Computed values

Task: estimate the r2SCAN+U+rVV10 result for T′-Pr2CuO4 in I4/mmm.
Answer: bulk modulus 150 GPa
In experiments on it, the bulk modulus is 160 GPa (powder, 300 K, X-ray diffraction under pressure).

Q: What does DFT-r2SCAN give for CsLi2Pt6In9 in P4/nmm?
A: The bulk modulus is 53 GPa.

Q: What does DFT-r2SCAN give for TiNi2Cd3 in Fd-3m?
A: The bulk modulus is 111 GPa.

Q: What does DFT-r2SCAN give for Ti3GaO in Cmcm?
A: The bulk modulus is 166 GPa.